DFT results

Task: estimate the PBE+D2 result for fluorite calcium fluoride (+1% uniaxial strain parallel to [001]).
Answer: calculated smallest direct gap 7.600 eV
As measured, unstrained CaF2 (Fm-3m) has a smallest direct gap of 12.1 eV (far-UV reflectance).

Q: What does HSE06@PBE give for MgZn3O4 [P3m1] (-3.6% biaxial strain in the (0001) plane)?
A: The calculated smallest direct gap is 2.963 eV.
As measured, Mg0.25Zn0.75O (alloy, wurtzite, P63mc) has a band gap of 3.8 eV (film, 300 K, optical absorption).